Computed values

- AgCrP2S6 in P2/c: r2SCAN+rVV10 volume 20.3 Å3/atom [experimental value: volume 20.32 Å³/atom (diffraction)]
- Hg4S2SeTe in I-42m: r2SCAN+rVV10 magnetic moment per atom 0.00 μB/atom
- In2O5Ti in Cmcm: r2SCAN+rVV10 magnetic moment per atom 0.00 μB/atom
- Li2Se3Si in Cmc21: HSE06 calculated direct gap E_g^dir 3.47 eV, calculated SOC-corrected band gap 3.21 eV
- CuCrO4 in P-1, (001) surface: r2SCAN+U+rVV10 ionization energy 8.19 eV
- BCLa2 in C2/m, (40-1) facet: r²SCAN surface energy γ 0.72 J m⁻²
- GeLa2Na2O10Ti2 in I4/mmm, face: (0 0 1): a learned potential, on slabs that it relaxed and DFT didn't area-weighted surface energy of the Wulff shape (MLIP-relaxed slabs, no DFT relaxation) 0.87 J m⁻², Wulff area fraction of the main facet family from slabs relaxed with a machine-learning potential but not with DFT 56 %, flatness of the equilibrium crystal shape from slabs relaxed with a machine-learning potential rather than DFT 2.28, elongation of the Wulff construction from slabs optimized with a machine learning interatomic potential but not with DFT 1, equilibrium morphology sphericity (slabs optimised by ML potential, not by DFT) 0.78, {001} contribution to the surface area of the equilibrium crystal shape (ECS), from slabs optimized with an ML potential rather than DFT 56 %
- Ge4Hf5 in Pnma: r²SCAN bulk modulus B 138 GPa
- BaLiSb in P63/mmc: r2SCAN+rVV10 volumetric mass density 4.66 g/cm^3, energy above the convex hull of competing phases -69 meV per atom, cohesive energy per atom 3.36 eV/atom
- K3Se4Ta in Ama2: HSE06 calculated direct gap E_g^dir 3.20 eV, calculated SOC-corrected band gap 2.98 eV
- B3GaMo2W in Cmcm, neutral Ga-site vacancy, in the gallium-rich limit: r²SCAN defect formation energy 0.14 eV
- Ag31Cu16O64P15Pb2 in P1: r²SCAN lightest principal electron mass 2.56 m₀, energy separation to the next conduction band at the CBM 0.11 eV, minimum energy separation to the next conduction band for states near the CBM 0.08 eV, energy separation between the CBM and the opposite-spin conduction band edge 0.00 eV, lowest hole effective mass in any crystal direction 4.59 m₀, vertical energy spacing from the valence band edge to the next band below 0.11 eV
- As8CoNi3 in R-3, (0001) facet, spin polarisation off: r²SCAN work function Φ 4.87 eV
- O6Sc5 in C2/m: r²SCAN volume 11.6 Å3/atom
- Zr2ON2 in P-3m1: DD-r2SCANH with spin-orbit coupling calculated bandgap 2.57 eV
- Ni3Th2 in Cmcm: r²SCAN ΔH_f -0.39 eV/atom
- O4SbTa in Cc: r²SCAN rigidity modulus 61 GPa, Young's modulus (Y) 152 GPa
- Ba3SiO in Pnma: r2SCAN+rVV10 ΔH_f -1.45 eV/atom
- AlInS2 in P63mc: r2SCAN+rVV10 magnetic moment per atom 0.00 μB/atom
- Lu2Ni2O7 in Fd-3m: r2SCANh magnetic moment per atom 0.00 μB/atom
- B2Ta3 in P4/mbm, (100) facet: r²SCAN work function Φ 4.15 eV
- AlCoSc in Pnma: PBEsol bulk modulus B 123 GPa
- Ge2O7Yb2 in Fd-3m, He in an interstitial position: r²SCAN binding energy of an extra helium atom to the host lattice -1.54 eV, change in cell volume induced by one extra helium atom 3.2 Å³, net cell magnetic moment change ΔM for one added He atom 0.00 μB
- NZnZr6 in P-1: r²SCAN volumetric mass density 6.59 g/cm^3, energy above the convex hull of competing phases 113 meV per atom, cohesive energy per atom 5.57 eV/atom, DOS(E_F) 0.78 per eV per atom